Computed values

triclinic CuAgRhCo in P1
functional: MACE-MPA-0 (machine-learned potential)
transverse speed of sound in a polycrystal: 2.189 km/s
elastic Debye temperature: 304.1 K

orthorhombic Ag4Li4S3O in Imm2
functional: PBE
density: 3.868 g/cm³
mean distance to the nearest neighbour: 2.205 Å
lattice constant a: 4.505 Å
lattice constant b: 10.29 Å
lattice constant c: 10.58 Å
mean distance from O to its 6 nearest neighbours: 2.141 Å

monoclinic Mo2W3(100) in C2/m, 19.5 Å film
functional: PBEsol
remark: doubtful: it includes the strain energy of another functional's geometry
surface energy: 3.74 J/m²

rhombohedral Sc2SeTe2 in R-3m, two-dimensional structure, 2 layers
functional: rev-vdW-DF2
electron affinity: 5.20 eV

cubic Hf4C3N in Pm-3m, boron incorporated on the carbon sublattice, 1 in 12
functional: r2SCAN
remark: doubtful
substitution energy: 1.14 eV

orthorhombic NiTiSi2 in Pmmm, niobium incorporated on the titanium sublattice, 1 in 8
functional: PET-OMAD-S (machine-learned potential)
substitution energy: 0.57 eV

tetragonal Sn3PbO4 in P4mm, two-dimensional structure, 1 layer
functional: HSE06@PBE
remark: doubtful
ionization energy: 5.38 eV

orthorhombic MoW2Si6 in C222
functional: vdW-DF-C09
remark: doubtful: it includes the strain energy of another functional's geometry
formation energy: -0.39 eV per atom

IrPdGe in P4/nmm
functional: PET-MAD-S 1.6 (machine-learned potential)
bulk modulus: 169 GPa

rhombohedral HgCd4Te5 in R3m
functional: PBEsol
lattice constant a: 4.598 Å
lattice constant c: 56.20 Å
density: 6.236 g/cm³
mean distance to the nearest neighbour: 2.813 Å
shortest distance between two atoms: 2.811 Å

monoclinic GeSiO4(100) in C2/m, 13.1 Å film
functional: HSE06@PBE
calculated band gap: 2.12 eV

MgSn2Br6 in P-31m, neutral Mg-on-Sn antisite, 27-atom cell, from the pure elements
functional: PET-OMat-S (machine-learned potential)
formation energy: -1.90 eV

orthorhombic PtSi in Pnma, (100) surface, 8.4 Å film
functional: PBEsol
surface energy: 1.77 J/m²

cubic sodium iodide(110) in Fm-3m, 9.0 Å film
functional: PBE+D3(BJ)
calculated band gap: 3.30 eV
expt.: bulk NaI (Fm-3m): band gap 5.9 eV (at an uncertain temperature)

Cu4BrCl3 in P-43m
functional: PBE+SOC
formation energy: -0.38 eV per atom

tetragonal Li2Ca in I4/mmm
functional: PBEsol
lattice constant a: 3.788 Å
lattice constant c: 11.34 Å
density: 1.102 g/cm³
mean distance to the nearest neighbour: 3.145 Å
shortest distance between two atoms: 2.996 Å

orthorhombic Cu5Pt(010) in Cmmm, 5.4 Å film
functional: r2SCAN
mean distance to the nearest neighbour: 2.559 Å
distance between the film's outermost nuclei: 3.568 Å
shortest distance between two atoms: 2.558 Å

trigonal Al2W3Hf3C4 in P3m1, yttrium incorporated on the hafnium sublattice (site 2 of 3), 1 in 12
functional: MACE-MPA-0 (machine-learned potential)
substitution energy: 1.17 eV

CdCl2-type cadmium bromide, two-dimensional structure, 1 layer
functional: PBE+D3(BJ)
calculated smallest direct gap: 3.294 eV
expt.: bulk CdBr2 (R-3m): optical gap 4.96 eV (lowest exciton absorption band)

Cu3Zn2 in Immm, (001) surface, 20.0 Å film
functional: PBE
calculated band gap: 0.00 eV

tetragonal In2Ag9Au in P4/mmm, platinum incorporated on the silver sublattice (site 3 of 4), 5.56% Pt
functional: PBEsol
lattice constant a: 4.114 Å
lattice constant c: 12.23 Å
mean distance from the doped site to its 12 nearest neighbours: 2.896 Å
change in volume per atom: -0.731 %

ZrNb2CN2 in I4/mmm, (001) surface, 13.3 Å film
functional: PBEsol
work function: 3.07 eV

γ-GaSe in R3m, sheet, 2 layers
functional: PBE0@PBE
electron affinity: 3.37 eV
expt.: GaSe (phase not stated): electron affinity 3.35 eV

SrCaGe in Pnma, (001) surface, 13.8 Å film
functional: PBEsol+D3(BJ)
electron affinity: 1.33 eV

hexagonal TlScS2(11-20) in P63/mmc, 7.5 Å film
functional: r2SCAN
ionization energy: 4.97 eV

rhombohedral MoWC(11-20) in R3m, 7.5 Å film
functional: optB88-vdW
remark: doubtful: it includes the strain energy of another functional's geometry
surface energy: 3.47 J/m²

tetragonal GaNaSe2 in I4/mcm, neutral sodium-on-gallium antisite, 32-atom cell
functional: r2SCAN
remark: doubtful: the moment doesn't fit the electron count, so bands are partly filled on this k-mesh
calculated widest gap near the Fermi level: 2.213 eV
calculated gap between filled and empty levels: 0.000 eV

HgTe in F-43m, (110) surface, 9.2 Å film
functional: PBE
ionization energy: 4.86 eV
expt.: HgTe (F-43m): ionisation energy 5.5 eV (photoelectric threshold)

tetragonal RuWN in P4/nmm, neutral missing tungsten atom, 24-atom cell, from the pure elements
functional: revTPSS
remark: doubtful: it includes the strain energy of another functional's geometry
formation energy: -0.28 eV

rhombohedral CrPI in R3m, two-dimensional structure, 4 layers
functional: rev-vdW-DF2
cleavage energy: 0.44 J/m²

monoclinic GaInSc4N6 in C2/m, neutral missing scandium atom (site 1 of 2), 24-atom cell
functional: PBE
mean outward shift of the defect site's first shell of neighbours: 0.150 Å
largest shift of a host atom: 0.185 Å

cubic SnHf3O8 in P-43m
functional: LAK
calculated widest gap near the Fermi level: 4.759 eV
calculated gap between filled and empty levels: 4.759 eV